Calculated properties

## 1T-PtSe2 (P-3m1)
LDA results
remark: doubtful: it relaxed to a cell whose proportions differ from the given one's by over 8%
cell volume per atom: 19.2 Å3/atom
measured: volume = 20.18 Å³/atom (diffraction)

## TiZrPb2O6 (I4mm)
r2SCAN results
cell volume per atom: 13.6 Å3/atom

## TiTaV2O8 (P2/m)
PBEsol results
cell volume per atom: 10.5 Å3/atom

## Ru3LaSiGe (P63/mmc)
LDA results
cell volume per atom: 16.5 Å3/atom

## SnGeO4 (Pmn21)
PBE results
cell volume per atom: 11.0 Å3/atom

## NbLaBa2O6 (C2/m)
PBE results
cell volume per atom: 16.5 Å3/atom
measured: volume = 16.10 Å³/atom (diffraction)

## Suzuki-type MnNa6Cl8
PET-OMat-S (machine-learned potential) results
cell volume per atom: 24.2 Å3/atom
measured: volume = 23.59 Å³/atom (diffraction)

## β-GaN
CHGNet 0.3.0 (machine-learned potential) results
cell volume per atom: 11.7 Å3/atom
measured: GaN (P63mc): volume = 11.52 Å³/atom (diffraction)

## PdPt (I41/amd)
EAM (force field) results
cell volume per atom: 14.7 Å3/atom

## Sn2Mg4SiGeN8 (P1)
PBEsol results
cell volume per atom: 12.5 Å3/atom

## In2Al2P2AsSb (Pm)
PBEsol results
cell volume per atom: 25.5 Å3/atom

## Nb2YLaO8 (P2)
MACE-MPA-0 (machine-learned potential) results
cell volume per atom: 13.4 Å3/atom

## GeSc2Se2Te2 (Imm2)
optB88-vdW results
cell volume per atom: 27.1 Å3/atom

## hcp Co (P63/mmc)
MEAM (force field) results
cell volume per atom: 11.1 Å3/atom
measured: volume = 11.08 Å³/atom (diffraction)

## Ga2InAl5Te3Se5 (Pm)
LDA results
cell volume per atom: 26.8 Å3/atom

## Ge5C3 (P-43m)
LDA results
cell volume per atom: 14.1 Å3/atom

## wurtzite InAs
PET-MAD-S 1.6 (machine-learned potential) results
cell volume per atom: 28.4 Å3/atom
measured: InAs (F-43m): volume = 27.79 Å³/atom (diffraction)

## gray antimony (Sb)
PET-OMAD-S (machine-learned potential) results
cell volume per atom: 29.8 Å3/atom
measured: volume = 29.96 Å³/atom (4 K, diffraction)

## Ga6AlInP6As2 (P1)
GFN1-xTB (tight binding) results
cell volume per atom: 22.9 Å3/atom

## Li2FCl (P3m1)
optB88-vdW results
cell volume per atom: 15.4 Å3/atom

## CoRuGeSi (P21)
PBEsol results
cell volume per atom: 12.6 Å3/atom

## GaSc3N4 (Cmmm)
MACE-MPA-0+D3(BJ) (machine-learned potential) results
cell volume per atom: 10.8 Å3/atom

## CsCuO (Cmcm)
PBEsol results
cell volume per atom: 25.4 Å3/atom
measured: volume = 25.60 Å³/atom (diffraction)

## MgCaSr2F8 (I4/mmm)
r2SCAN results
cell volume per atom: 13.9 Å3/atom